DFT results

In3GaP2As2 in P-4m2, no. 115 (+3% [100]/[001] shear strain) was studied in DFT-PBE, where its E_strained − E_unstrained equals 2.813 meV per atom and its shear stress τ equals 1.163 GPa. Within PET-OMAD-S (machine-learned potential), Ca2Zn3Se2Te3 in R3m (remark: without LO-TO splitting) is found to have a maximum zone-center phonon frequency (no LO-TO splitting) of 266 cm-1. InGa3Se2S2 in P3m1, no. 156 ((0001) biaxial strain, ε = +1%) was studied in DFT (LDA), where its mean atomic volume equals 24 A^3/atom. Within DFT-PBEsol, InGaAl2O6 in Cm, no. 8 is found to have a mean atomic volume of 11 A^3/atom. BaSrMn2O6 in P-6m2, no. 187 (-1.2% uniaxial deformation along [1-100]) was studied in DFT (r2SCAN) (remark: not the ground state), where its avg. transverse strain εT equals 0.264 %. Within PET-MAD-S 1.6 (machine-learned potential), AuAg2Sb2 in P-3m1, no. 164 (2 GPa) is found to have a mean atomic volume of 21 A^3/atom. Within DFT-PBE, SnPb5 in I-4m2, no. 119 (1 GPa) is found to have a DOS within ~0.2 eV of EF of 0.199 states/eV per atom. Hf2GeSiO8 in Pm, no. 6 was studied in DFT-PBEsol, where its mass density equals 7.739 g/cc, its mean nearest-neighbour distance equals 1.900 Å, its cell length a equals 4.526 Å, its lattice constant b equals 3.025 Å, its cell length c equals 9.180 Å and its lattice angle β of the conventional cell equals 90.49 deg. elpasolite Cs2LiYCl6 in Fm-3m (-1.6% uniaxial strain along [001]) was studied in TASK, where its calculated minimum direct band gap equals 6.519 eV. When unstrained Cs2LiYCl6 (Fm-3m) is measured, the band gap is 7.5 eV (estimate from optical spectroscopy). Within PET-OMat-S (machine-learned potential), Fe3Co in Pmm2, no. 25 is found to have a mean atomic volume of 11 A^3/atom. CO2 in P6422 was studied in HSE06@PBE, where its calculated minimum direct band gap equals 8.811 eV. SnF4 in I4/mmm (at 2 GPa) was studied in MS2, where its me* equals 0.54 m₀. WPt2 in Immm was studied in DFT-PBEsol, where its lowest zone-center optical phonon frequency (negative if imaginary) equals 111.8 cm-1. zirconium disulphide (ZrS2) in P2_1/c, no. 14 was studied in rSCAN, where its calculated minimum direct band gap equals 1.317 eV. SnGe9 in Imm2 (+1.6% uniaxial strain along [001], other dimensions held) was studied in GFN1-xTB (tight binding), where its DOS within ~0.2 eV of EF equals 0.026 states/eV per atom, its E_strained − E_unstrained equals 1.932 meV per atom and its longitudinal stress in uniaxial tension (+) or compression (−) equals 1.554 GPa. vacancy-ordered double perovskite cesium hexachloroplatinate(IV) was studied in DFT-PBEsol, where its mean atomic volume equals 29 A^3/atom. Measurements on it find a volume of 29.35 Å³/atom (diffraction). Within DFT-PBEsol, HfO2 in Pca21 (+4.5% shear strain between [100] and [010]) is found to have a mean nearest-neighbour distance of 2.055 Å, a shortest O–neighbor distance in the first coordination shell of 2.017 Å and a longest O bond length in the first coordination shell of 2.262 Å. SbTe3 in R3m, no. 160 was studied in DFT-PBE, where its calculated energy band gap equals 0.0 eV. SiTiN in Pmn2_1, no. 31 was studied in DFT (LDA) (remark: doubtful: it includes the strain energy of another functional's geometry), where its formation enthalpy equals -0.9 eV per atom. Within revTPSS, ZrMoN2 in P-3m1, no. 164 (2.5 GPa) (remark: doubtful) is found to have a DOS within ~0.2 eV of EF of 0.301 states/eV per atom. Within DFT (LDA), BaCaF4 in R-3m, no. 166 ((11-20) in-plane biaxial strain of +1.5%, no out-of-plane cell relaxation) is found to have a calculated minimum direct band gap of 6.302 eV. Within LAK, YCdSn2 in Amm2, no. 38 is found to have a DOS within ~0.2 eV of EF of 0.535 states/eV per atom and a Fermi-surface average of vF of 5.362 10⁵ m/s. Pb2ZnF6 in I4/mmm was studied in rVV10, where its directional harmonic mean hole mass ⟨1/mh*⟩⁻¹ equals 1.191 m₀. ZrVSi in P4/nmm, no. 129 (+1.5% [001]/[100] shear strain) was studied in DFT-PBE, where its DOS within ~0.2 eV of EF equals 0.499 states/eV per atom, its E_strained − E_unstrained equals 1.197 meV per atom and its shear stress τ equals 1.551 GPa.